Computed values

compound & symmetry & system & method & remark & volume per atom [Å³ per atom] & measured \\
\hline
Ta8Co2AlGa & P422 & -2% biaxial strain in the (001) plane & HISS & - & 15.7 & - \\
B2 PdCu & - & - & LDA & - & 12.5 & volume 13.34 Å³/atom (diffraction) \\
CuCrO2 & P63/mmc & +1.5% biaxial strain in the (0001) plane & PBEsol & - & 11.0 & unstrained CuCrO2 (P63/mmc): volume 10.92 Å³/atom (diffraction) \\
Sr3Ta2O3S4 & P6_3, #173 & - & PBEsol & - & 20.1 & - \\
Ag4SnBi & F-43m, #216 & - & r²SCAN+SOC & - & 21.2 & - \\
LaGaO3 & Pm-3m & - & LDA & - & 11.5 & LaGaO3 (Pnma): volume 11.74 Å³/atom (diffraction) \\
In3Ga3Sb5As & Pm, #6 & - & r2SCAN & - & 32.4 & - \\
Mn2PdNiSb2 & R3m, #160 & - & MACE-MPA-0 (machine-learned potential) & - & 18.7 & - \\
LiCa2AgCl6 & R3, #146 & - & LDA & - & 22.4 & - \\
SrScIr2Ga2 & P-3m1, #164 & - & HSEsol & - & 19.8 & - \\
CrCo3S4 & P-43m & - & r2SCAN & - & 16.4 & - \\
Ni3Ge & P6_3/mmc, #194 & - & r2SCAN & - & 11.0 & - \\
C18H12Br4 & P-1 & at 8 GPa & r²SCAN+D4 & - & 9.4 & - \\
BaYMn4P4 & P4/mmm & - & LDA & doubtful & 15.5 & - \\
Fe2Co2In & R-3m, #166 & - & LDA & - & 12.0 & - \\
NiCo4Ge2 & R-3m, #166 & under biaxial strain of -0.75% in the (0001) plane & PBEsol & - & 11.6 & - \\
KSrGeO3F & P-6m2 & - & PBEsol & - & 18.9 & - \\
CoReAs2 & P6_3/mmc, #194 & - & LDA & - & 14.4 & - \\
BaScCuS3 & Cmcm, #63 & - & PBEsol & - & 20.7 & - \\
C5H6N4O & P21 & - & rVV10 & doubtful: the cell isn't fully relaxed & 8.9 & volume 9.37 Å³/atom (295 K, diffraction) \\
TaW5Mo4 & P4/mmm, #123 & under biaxial strain of -1.5% in the (001) plane & PET-OMAD-S (machine-learned potential) & - & 15.5 & - \\
C6N4 & P2_1/c, #14 & under biaxial strain of +0.8% in the (010) plane & rev-vdW-DF2 & - & 15.2 & - \\
Sr2RuFeO6 & C2/m, #12 & -0.5% uniaxial deformation along [100] & PBEsol & doubtful & 11.5 & - \\
PbIBr2 & C2/m, #12 & - & rev-vdW-DF2 & - & 43.5 & - \\